| compound | space group | system | method | remark | result | measured |
|---|---|---|---|---|---|---|
| Hg2Zn2Se3Te | Cm | +2.4% biaxial strain in the (001) plane | r2SCAN+SOC | doubtful: the gap is so narrow that the bands may be crossed or inverted | calculated smallest direct gap 0.037 eV | - |
| half-Heusler HfRhBi | - | - | PBEsol | - | elastic constant C44 55.23 GPa; Poisson's ratio (Hill average) 0.324; longitudinal speed of sound in a polycrystal 4.099 km/s; transverse speed of sound in a polycrystal 2.094 km/s; elastic Debye temperature 252.1 K | - |
| ScNi | R3̄m | - | PET-OMAD-S (machine-learned potential) | - | volume 15 Å³ per atom | ScNi (Pm-3m): volume 15.94 Å³/atom (diffraction) |
| TiRu3 | P63/mmc | - | r2SCAN | - | formation energy -0.2 eV per atom | - |
| Sn7Se4Te3 | R3m | - | LDA | doubtful: it includes the strain energy of another functional's geometry | formation energy -0.3 eV per atom | - |
| V₅Si | Cmmm | under 3 GPa pressure | r2SCAN | - | lattice constant a 4.056 Å; lattice constant b 12.22 Å; lattice constant c 3.105 Å; density 6.101 g/cm³; mean distance to the nearest neighbour 2.524 Å; shortest distance from V to its first shell of neighbours 2.492 Å | - |
| PbP2Te4 | R-3m | on the lattice of PbAs2Te4 | r2SCAN+rVV10 | - | mean distance to the nearest neighbour 2.901 Å; mean distance from the P site to its 6 nearest neighbours 2.875 Å | - |
| rutile MoO₂ | - | - | SevenNet-l3i5 (machine-learned potential) | - | volume 12 Å³ per atom | volume 11.02 Å³/atom (diffraction) |
| Al₃GaGeAs₂Se | Cm | - | MACE-MPA-0+D3(BJ) (machine-learned potential) | - | transverse speed of sound in a polycrystal 2.713 km/s; elastic Debye temperature 317.8 K | - |
| Mg3V2O8 | Cmce | +0.5% biaxial strain in the (001) plane | r2SCAN | - | longest distance from V to its first shell of neighbours 1.793 Å; strain normal to the (001) plane -0.344 % | - |
| LiIn₃As₂Te₂ | P4̄m2 | - | PBEsol | - | volume 30 Å³ per atom | - |
| BeO | P6₃/m | - | PET-OMAD-S (machine-learned potential) | - | volume 8 Å³ per atom | BeO (P63mc): volume 6.90 Å³/atom (diffraction) |
| Ba₂MgCdZn₂Se₆ | C2/m | biaxially strained by -0.8% in the (010) plane | r2SCAN | without LO-TO splitting | highest zone-center phonon 250 cm⁻¹ | - |
| Ba2Bi | I4/mmm | - | PET-MAD-S 1.6 (machine-learned potential) | without LO-TO splitting | highest zone-center phonon 89 cm⁻¹ | - |
| HfAuCuZn | F4̄3m | - | HSE06 | without LO-TO splitting | highest zone-center phonon 154 cm⁻¹ | - |
| CSi₃ | R3m | - | PET-OMAD-S (machine-learned potential) | - | lowest optical phonon at the zone centre (negative if imaginary) -46.96 cm⁻¹ | - |
| TiSi₂C₃ | P3m1 | under 10 GPa pressure | PBEsol | doubtful: two programs disagree under PBEsol | lattice thermal conductivity along the c axis at 300 K 52.87 W/(m K) | - |
| Ag2ThBr6 | P-31m | - | rVV10 | - | volume 31 Å³ per atom | - |
| 8H-SiC | - | biaxially strained by +1% in the (0001) plane | r2SCAN | - | volume 11 Å³ per atom | unstrained SiC (8-layer polytype, P63mc): volume 10.34 Å³/atom (diffraction) |
| BaGaAlSe4 | P4/nbm | -0.75% biaxial strain in the (001) plane | MACE-MPA-0 (machine-learned potential) | - | energy relative to the unstrained cell 0.571 meV/atom; mean in-plane stress, positive in tension -0.414 GPa | - |
| LiTaIrGa | F4̄3m | - | r2SCAN50 | - | calculated smallest direct gap 4.241 eV | - |
| Hf₂Ta₃NbC₄ | C2 | - | PET-OMAD-S (machine-learned potential) | - | transverse speed of sound in a polycrystal 3.330 km/s; elastic Debye temperature 461.6 K | - |
| TeSe₃O | P1 | - | r2SCAN50 | - | volume 28 Å³ per atom | - |
| Cs2NaAlCl6 | Fm-3m | - | r2SCAN | - | volume 27 Å³ per atom | - |